DFT results

ScInGa2Al4O12 (P1)
functional: PBEsol
computed band gap: 3.26 eV

β-mercury sulfide (F$\bar{4}$3m, #216)
functional: LDA
computed E$_{gap}$ (HOMO-LUMO): 0.000 eV

TiSiO$_{4}$ (titanium orthosilicate) (Imm2, #44), (1 1 0) surface, d$_{slab}$ = 9.7 Å
functional: PBEsol
CBM depth below vacuum: 5.37 eV

zincblende titanium carbide (F$\bar{4}$3m, #216)
functional: HSEsol
computed max. energy gap near E$_{F}$: 1.043 eV
computed E$_{gap}$ (HOMO-LUMO): 1.043 eV

NbC (niobium carbide) (Immm, #71)
functional: PBEsol
mean atomic volume: 11.0 Å^3/atom
observed: NbC (Fm-3m): volume 11.16 Å³/atom (diffraction)

Si7P (Amm2), middle pair
functional: PBEsol
binding energy E$_{b}$ of the defect pair (negative for attraction): 0.097 eV

ordered Zr$_{0.5}$Ti$_{0.5}$C (P4/mmm, #123), (1 1 0) surface, d$_{slab}$ = 9.1 Å
functional: MACE-MPA-0 (machine-learned potential)
E$_{surf}$: 2.01 J m-2

Sc2AlN3, (10-10) film, about 8 Å thick ({211} on the underlying cubic axes), with Y for the outermost Sc
functional: PBEsol
CBM depth below vacuum: 2.43 eV

Ta5Ge3 (Fmmm), In substituting for Ge (9-fold site), 1 in 12
functional: PET-OMAD-S (machine-learned potential)
substitution energy: 2.33 eV

GaAlB2N4 (P3m1), neutral Al-on-B antisite (4-fold site), 32-atom cell, from the pure elements
functional: PBEsol
remark: doubtful: it includes the strain energy of another functional's geometry
formation energy: -0.32 eV

ordered Sc$_{0.75}$Ga$_{0.25}$N (Pm$\bar{3}$m, #221)
functional: LDA
remark: doubtful: it includes the strain energy of another functional's geometry
formation energy referenced to the Fm$\bar{3}$m phases of ScN and GaN: 65.41 meV/atom

PdNi2 (C2/c), (001) surface, 8.4 Å film
functional: vdW-DF
computed band gap: 0.00 eV

Zn$_{3}$CoBr$_{8}$, isolated sheet
functional: r²SCAN
ionization potential (IP): 6.97 eV

zincblende gallium nitride (F$\bar{4}$3m, #216), neutral point defect V$_{\mathrm{Ga}}$, 32-atom cell, Ga-rich growth conditions
functional: SevenNet-0 (machine-learned potential)
formation energy: 7.33 eV

TiMoN$_{2}$ (P$\bar{3}$m1, #164), neutral point defect V$_{\mathrm{Ti}}$, 36-atom supercell, referenced to the pure elements
functional: PET-OMat-S (machine-learned potential)
formation energy: 3.18 eV

GeSe (germanium selenide), isolated sheet
functional: PBEsol
computed band gap: 1.08 eV